Calculated properties

r2SCAN+rVV10 run on (010) CaBaGeS4 surface (P2_1/m), half a plane of S termination above BaCaGeS2 and 2 S, from the bulk band edges finished: conduction band minimum below the vacuum level = 3.30 eV
r2SCAN meta-GGA run on HgCdO2 (C2/m), (31-1) surface, ending in O over HgCd, from the bulk band edges finished: conduction band minimum below the vacuum level = 4.45 eV
r2SCAN+rVV10 run on (010) AlGaSe3 surface (Cc), half a plane of Ga2Se2 termination above AlSe2, from the bulk band edges finished: conduction band minimum below the vacuum level = 4.36 eV
HSE06 hybrid DFT run on (01-11) apatite-type Sr10P6O24S surface, O termination above Sr and O, from the bulk band edges finished: conduction band minimum below the vacuum level = 0.42 eV
HSE06 hybrid DFT run on NaLiCO3 (P1), (010) surface, ending in Na over Na and O, from the bulk band edges finished: conduction band minimum below the vacuum level = -0.86 eV
r2SCAN meta-GGA run on BaIrSbO6 (P312), (10-11) surface, ending in 2 O over Sb, from the bulk band edges finished: conduction band minimum below the vacuum level = 5.14 eV
r2SCAN meta-GGA run on (110) CdAg2GeS4 surface (Pna2_1), CdGeS2 termination above AgCdS, from the bulk band edges finished: conduction band minimum below the vacuum level = 4.84 eV
HSE06 hybrid DFT run on (101) InCuTe2 surface (I-42d), Cu termination above Te, from the bulk band edges finished: conduction band minimum below the vacuum level = 4.15 eV
r2SCAN meta-GGA run on (100) low-temperature Ag7PS6 argyrodite surface, AgS (out of Ag2S) termination above Ag (out of Ag2S), Ag, Ag, 4 S, Ag, S, Ag, Ag, 2 P, Ag, Ag, S, Ag, 4 S, Ag, Ag, Ag2S and Ag2S, from the bulk band edges finished: conduction band minimum below the vacuum level = 4.43 eV
r2SCAN+rVV10 run on (100) SnSr4Se5 surface (I4), SrSe termination above SrSe, SrSe and SrSe, from the bulk band edges finished: conduction band minimum below the vacuum level = 1.91 eV
HSE06 hybrid DFT run on (103) Mn2SrAs2 surface (I4/mmm), Mn termination above As, from the bulk band edges finished: conduction band minimum below the vacuum level = 2.99 eV
r2SCAN meta-GGA run on (011) monazite LaPO4 surface, O termination above O and La, from the bulk band edges finished: conduction band minimum below the vacuum level = 2.05 eV
HSE06 hybrid DFT run on (0001) RuMgLa2O6 surface (R-3), half a plane of Mg termination above LaO3, from the bulk band edges finished: conduction band minimum below the vacuum level = 1.91 eV
HSE06 hybrid DFT run on AlTiV2O6 (R3), (10-14) surface, ending in O over 2 O, from the bulk band edges finished: conduction band minimum below the vacuum level = 3.73 eV
r2SCAN meta-GGA run on (100) SrB4O7 surface (Pmn2_1), B termination above 2 O, from the bulk band edges finished: conduction band minimum below the vacuum level = 0.21 eV
r2SCAN meta-GGA run on (110) Zn3N2 surface (Ia-3), Zn termination above Zn2N, from the bulk band edges finished: conduction band minimum below the vacuum level = 4.19 eV
r2SCAN+rVV10 run on (010) Sr3Ge2As4 surface (P2_1/c), Sr2As termination above As, from the bulk band edges finished: conduction band minimum below the vacuum level = 3.09 eV
r2SCAN meta-GGA run on Zn3BeS4 (P-43m), (110) surface, ending in S over 2 Zn, from the bulk band edges finished: conduction band minimum below the vacuum level = 2.97 eV
r2SCAN meta-GGA run on Zn2SiO4 (Pbca), (011) surface, ending in SiO over O, from the bulk band edges finished: conduction band minimum below the vacuum level = 4.11 eV
HSE06 hybrid DFT run on (001) CuAg2P4O12 surface (C2/c), O termination above O and P, from the bulk band edges finished: conduction band minimum below the vacuum level = 5.41 eV
HSE06 hybrid DFT run on (001) ordered inverse spinel TiZn2O4 surface, half a plane of Zn termination above O, from the bulk band edges finished: conduction band minimum below the vacuum level = 3.08 eV
r2SCAN meta-GGA run on monoclinic BaBiO3 (C2/m), (111) surface, ending in O over O and O, from the bulk band edges finished: conduction band minimum below the vacuum level = 4.46 eV
HSE06 hybrid DFT run on (110) rock-salt CaSe surface, half a plane of CaSe termination above CaSe, from the bulk band edges finished: conduction band minimum below the vacuum level = 2.29 eV [observed: CaSe (Fm-3m): electron affinity = 2.32 eV (temperature dependence of conductivity and thermionic emission)]
r2SCAN+rVV10 run on Mg2AuGaSe4 (I-42m), (001) surface, ending in half a plane of Mg over 2 Se, from the bulk band edges finished: conduction band minimum below the vacuum level = 5.19 eV